DFT results

| compound | space group | system | functional | theoretical band gap Eg [eV] | experiment |
|---|---|---|---|---|---|
| Heusler Co2MnGa | Fm-3m, cubic | - | RPBE | 0.00 | band gap = 0 eV (L2_1 full Heusler, metallic, no gap) |
| CsPbClI2 | Pmmm | at 4 GPa | r²SCAN | 2.31 | - |